DFT results

molybdenum sulfide selenide in C2/m, no. 12, two-dimensional structure, layer count 2 / HSE06@PBE / calculated VBM–CBM gap: 1.76 eV; vs observed: MoSeS (P3m1): optical gap = 1.68 eV (film, 1 layer, photoluminescence)
MgPbO$_{2}$ in P4mm, no. 99 / MACE-MPA-0+D3(BJ) (machine-learned potential) / atomic volume: 17.0 Å^3/atom
boehmite (HAlO$_{2}$) in Cmc2$_{1}$, no. 36, point defect V$_{\mathrm{H}}^{0}$, referenced to the elemental phases, 32 atoms per supercell, biaxial ε$_{∥}$ = +0.8% in (010) / SevenNet-l3i5+D3(BJ) (machine-learned potential) / formation energy: 2.71 eV
ordered WSe$_{0.5}$Te$_{1.5}$ in P3m1, no. 156, point defect V$_{\mathrm{Se}}^{0}$, 24-atom supercell, elemental reference states / SCAN (remark: doubtful: it includes the strain energy of another functional's geometry) / formation energy: 3.60 eV
RbAuS in Cmcm / PBEsol+D3(BJ) / calculated smallest valence-to-conduction band gap at the same k-point: 2.170 eV
B32 LiGa, point defect V$_{\mathrm{Li}}^{0}$, 32-atom supercell, Li-rich conditions / GGA-PBEsol (remark: doubtful) / formation energy: -0.08 eV
MgZnO2 in Cm, (010) surface, 4.9 Å film / DFT-LDA / average distance from each atom to its closest neighbor: 1.883 Å / z$_{max}$ − z$_{min}$ of the slab's atomic positions: 3.228 Å / shortest interatomic contact: 1.835 Å
SnSiO4 in Cmmm, (010) surface, 16.1 Å film / revTPSS / ionization potential: 7.13 eV
ordered In$_{0.5}$Ga$_{0.5}$N in P$\bar{4}$m2, no. 115, point defect V$_{\mathrm{In}}^{0}$, 32-atom supercell, elemental reference states / MACE-MPA-0 (machine-learned potential) / formation energy: 5.00 eV
perovskite BaZrS3 in Pnma / GGA-PBE / calculated smallest valence-to-conduction band gap at the same k-point: 1.042 eV; vs observed: band gap = 1.81 eV (distorted perovskite, ceramic, 300 K, photoluminescence)
Ga$_{2}$AlP$_{2}$Sb, (11$\bar{2}$0)-oriented slab, ≈8-Å-thick layer with the outermost Sb substituted by Bi, indices in the ordered crystal's lattice basis / GGA-PBE / ionization potential: 4.63 eV
SrSi$_{6}$N$_{8}$ in Imm2, no. 44, point defect C$_{\mathrm{N}}$ (site 3 of 3), sublattice concentration 1/16 / GGA-PBEsol / total spin moment per cell: 0.983 μB / largest local spin magnetic moment μ$_{spin}$: 0.261 μB
ordered Sn$_{0.125}$Si$_{0.375}$Ge$_{0.5}$ in P$\bar{4}$3m, no. 215, point defect Si$_{\mathrm{i}}^{0}$, 32-atom supercell, elemental reference states / optB88-vdW (remark: doubtful: it includes the strain energy of another functional's geometry) / formation energy: 4.32 eV
O'3-sodium nickelate in C2/m, no. 12, point defect Ni$_{\mathrm{Na}}^{0}$, 36-atom simulation cell / GGA-PBEsol (remark: doubtful) / density of electronic states g(E) within roughly 0.4 eV on either side of the Fermi level: 0.397 states/eV per atom / spin polarization P close to the Fermi level: 53.68 % / total spin moment per cell: 6.194 μB / largest local spin magnetic moment μ$_{spin}$: 0.854 μB
VCoNiSi$_{3}$ in R3m, no. 160 / GGA-PBE (remark: doubtful) / conduction-band effective mass: 3.14 m₀
ordered ZrSiSe$_{0.5}$S$_{0.5}$ in P4mm, no. 99 / GGA-PBEsol (remark: doubtful) / elastic stiffness c44: 88.14 GPa / Voigt-Reuss-Hill Poisson ratio ν$_{VRH}$: 0.225 / longitudinal wave speed c$_{L}$ in a polycrystal: 6.201 km s⁻¹ / isotropic aggregate V$_{S}$: 3.694 km s⁻¹ / Debye temperature (elastic): 470.4 K